Calculated properties

Within r²SCAN, CuZn3 in P63/mmc is found to have a bulk elastic modulus of 117 GPa.
Al5GaTi2 in Pbam was studied in r²SCAN, where its bulk elastic modulus equals 116 GPa.
Within r²SCAN, AlZnTi in Imma is found to have a bulk elastic modulus of 119 GPa.
Within r²SCAN, Zn5RuY6 in Cmmm is found to have a bulk elastic modulus of 72 GPa.
Within r²SCAN, Ta2ZnC in P63/mmc is found to have a bulk elastic modulus of 197 GPa.
Within r2SCAN+rVV10, Re2KO4F7 in P2/c is found to have a bulk elastic modulus of 22 GPa.
As measured, CsNiCl3 (P63/mmc) has a bulk modulus of 22 GPa (295 K, from ultrasonic elastic constants). CsNiCl3 in P63/mmc was studied in r2SCAN+U+rVV10, where its bulk elastic modulus equals 23 GPa.
AlIr2NiZr3Mg2 in Amm2 was studied in r²SCAN, where its bulk elastic modulus equals 130 GPa.